Computed values

crystal, symmetry, system, theory, remark, result, lab value
ordered Hg₀.₅Zn₀.₅Se, No. 156, lattice parameters set to HgZnS₂ values, DFT (PBE), -, nearest-neighbor distance averaged over all atoms 2.426 Å; mean distance d_avg of the 4 nearest atoms from the Se site 2.485 Å, -
Fe₂BiTiO₆, No. 146, +1.5% biaxial strain parallel to (0001), DFT (PBEsol), -, density of states within about 0.2 eV of the Fermi energy 0.774 states/eV per atom; maximum local spin moment 3.549 μB; strain-induced change in total energy 3.768 meV/atom; average in-plane stress (tensile positive) 3.752 GPa, -
CaC2-I, I4/mmm, -, PET-MAD-S 1.6 (machine-learned potential), -, V/N 16.2 A^3/atom, CaC2 (P-1): volume = 16.32 Å³/atom (diffraction)
ordered BaZr₀.₅Ti₀.₅O₃, No. 123, -, DFT (PBEsol), doubtful: it includes the strain energy of another functional's geometry, formation enthalpy -3.26 eV/atom, -
PdCo₃, No. 166, -2% biaxial strain parallel to (0001), PET-OMat-S (machine-learned potential), -, strain-induced change in total energy 13.49 meV/atom; average in-plane stress (tensile positive) -9.220 GPa, -
GeCSi₆, No. 6, -4.5% biaxial strain parallel to (001), SevenNet-l3i5 (machine-learned potential), -, V/N 17.2 A^3/atom, -
AlB₅P₆, No. 8, -, SevenNet-l3i5 (machine-learned potential), -, formation enthalpy -0.38 eV/atom, -
FeRu, No. 221, -, SCAN, doubtful, formation enthalpy 0.09 eV/atom, -
InCu₂Ag₃, No. 187, -1.5% biaxial strain parallel to (0001), DFT (PBE), -, V/N 16.7 A^3/atom, -
spinel ZnIn2O4, Fd-3m, -, vdW-DF-C09, -, V/N 12.9 A^3/atom, -
Bi (elemental bismuth), No. 141, -, DFT (PBEsol), -, V/N 32.4 A^3/atom, "Bi (R-3m): volume = 35.07 Å³/atom (78 K, diffraction)"
Ga5BN4As2, P3m1, -, PET-OMAD-S (machine-learned potential), -, formation enthalpy -0.30 eV/atom, -